Calculations on Sb-site Si (site 2 of 3) in ordered InAs₀.₄Sb₀.₆ (Cm) (sublattice concentration 1/9) with PBEsol (remark: doubtful) yield an energy of substitution of 0.97 eV. Calculations on Ru-site Au (site 3 of 5) in Ru₉Ir (P6̄m2) (with 11.1% gold) with SCAN+rVV10 (remark: doubtful: the average over energy may be far from the value at the Fermi level itself, and can even change the other way) yield a density of states within about 0.4 eV of the Fermi energy of 0.787 states/eV per atom. Calculations on neutral Sc on the Y site in YSc₂Al₃N₆ (P3̄m1) (pure-element reservoirs, 48-atom supercell) with HSE06 (remark: doubtful: it includes the strain energy of another functional's geometry) yield a defect formation energy of -1.27 eV. With mBEEF, we obtain for Hf₃B₂ (P4/mbm) a density of states within about 0.4 eV of the Fermi energy of 0.763 states/eV per atom. Calculations on the (110) surface plane of YScRhPt (P4mm) (film thickness 9.4 Å) with r²SCAN+SOC yield a calculated band gap of 0.00 eV. With r2SCAN, we obtain for aluminum nitride (AlN) (P4₂/mnm) a bulk modulus K of 200 GPa. As measured, AlN (P63mc) has a bulk modulus of 205 GPa. With rev-vdW-DF2, we obtain for Zr₃NbSi₄C₈ (Pm) a density of states within about 0.4 eV of the Fermi energy of 0.231 states/eV per atom. With HSE06+D3(BJ), we obtain for a neutral S vacancy (6-fold site) in ordered BiSbS₁.₅Te₁.₅ (C2/m) (supercell size: 30 atoms) a calculated energy of the lowest unoccupied state relative to the highest occupied state of 0.189 eV. Calculations on NbCo₃Ni₃Al (Amm2) with AM05 yield a density of states within about 0.4 eV of the Fermi energy of 1.026 states/eV per atom, a spin polarization P close to the Fermi level of -36.48 % and a largest single-site spin moment (m_max) of 0.956 Bohr magnetons. Calculations on Ni₅Pt₃Pd₆Al₂ (C2) with r2SCAN yield an E_f of -0.30 eV per atom. With LDA, we obtain for XA-type Fe₂CoSi a magnetic moment per atom of 1.19 Bohr magnetons per atom. Experiment gives Fe2CoSi (F-43m) a saturation moment per atom of 1.248 μB (inverse Heusler Xa (Hg2CuTi type)). With HISS, we obtain for Te-site Sn in platinum ditelluride (PtTe₂) (P3̄m1) (with 5.56% tin) a density of states within about 0.4 eV of the Fermi energy of 0.191 states/eV per atom. Calculations on the (010) surface of Ca2SiO4 (C2/c) (11.0 Å film) with SG4 yield an ionization potential of 6.17 eV. Calculations on a neutral Ni vacancy in double perovskite Bi₂MnNiO₆ (P2₁/c) (supercell size: 40 atoms) with HISS yield a calculated largest gap near EF of 1.716 eV, a calculated energy of the lowest unoccupied state relative to the highest occupied state of 0.305 eV, a total magnetic moment per cell of 16 Bohr magnetons and a largest single-site spin moment (m_max) of 2.821 Bohr magnetons. Calculations on BeCu2SiTe4 (I-42m) with r2SCAN yield a length of lattice vector a of 5.810 angstrom and a lattice parameter c of 11.90 angstrom. With PBEsol, we obtain for the (110) surface plane of HfTiCu (P4/nmm) (film thickness 8.6 Å) a density of states within about 0.2 eV of the Fermi energy of 1.243 states/eV per atom. Calculations on the (101) surface plane of BaIn₂Te₄ (P4/nbm) (film thickness 5.4 Å) with HSE06 yield a calculated band gap of 2.39 eV. Calculations on the (101̄0) surface plane of Cd₃S₂Te (P6₃mc) (film thickness 11.1 Å) with r2SCAN yield an electron affinity χ of 4.23 eV. With HISS, we obtain for the (11-20) surface of Sc4GaC2Bi (P-6m2) (5.0 Å film) a density of states within about 0.2 eV of the Fermi energy of 0.220 states/eV per atom. With DD-RSH-CAM, we obtain for CuCdAlTe₃ (Cm) a calculated largest gap near EF of 1.776 eV and a calculated energy of the lowest unoccupied state relative to the highest occupied state of 1.776 eV. With HISS, we obtain for neutral Se on the S site (site 3 of 3) in ordered Mg₀.₂₅Cd₀.₇₅S₀.₃₇₅Se₀.₆₂₅ (Cm) (supercell size: 32 atoms) a calculated largest gap near EF of 2.364 eV and a calculated energy of the lowest unoccupied state relative to the highest occupied state of 2.364 eV. Calculations on Al substituting for Zn in CaZnGe (P63/mmc) (1 in 8) with LDA yield an energy of substitution of 0.28 eV. Calculations on MgBe₅NiO₈ (Immm) with HSE06 yield an E_f of -2.02 eV per atom. With r2SCAN, we obtain for Sc₄FeGa₃ (P4/mmm) an E_f of -0.50 eV per atom. With PBEsol, we obtain for Nb-site Se in fergusonite yttrium niobate (sublattice concentration 1/4) a total magnetic moment per cell of 1 Bohr magnetons and a largest single-site spin moment (m_max) of 0.240 Bohr magnetons. With HISS, we obtain for TaNb₂MoC₂ (P3m1) a density of states within about 0.4 eV of the Fermi energy of 0.273 states/eV per atom. With r2SCAN, we obtain for the (110) surface of RuFeP4 (P2/m) (4.9 Å film) a surface energy of 0.96 J m-2. With HISS, we obtain for Se substituting for S (site 1 of 2) in AsS (P212121) (1 in 16) a calculated largest gap near EF of 2.677 eV and a calculated energy of the lowest unoccupied state relative to the highest occupied state of 2.677 eV. Experiment gives undoped AsS (realgar, P21/c) an optical gap of 2.4 eV (photoconductivity). With r2SCAN, we obtain for the (112̄0) surface plane of MgYbGa₄ (P6̄m2) (film thickness 10.9 Å) a mean NN distance of 2.703 angstrom, an extent of the slab's atomic coordinates along the surface normal of 9.182 angstrom and a shortest interatomic distance of 2.584 angstrom. Calculations on rock-salt indium phosphide with r²SCAN+D4 yield a density of states within about 0.4 eV of the Fermi energy of 0.461 states/eV per atom. With r2SCAN, we obtain for the (100) surface plane of PtCu₂Al (I4̄m2) (film thickness 3.7 Å) (remark: doubtful) a density of states within about 0.2 eV of the Fermi energy of 0.405 states/eV per atom. Calculations on the (010) surface plane of MgPb₃S₃Se (Cm) (film thickness 10.2 Å) with HISS yield a calculated band gap of 1.49 eV.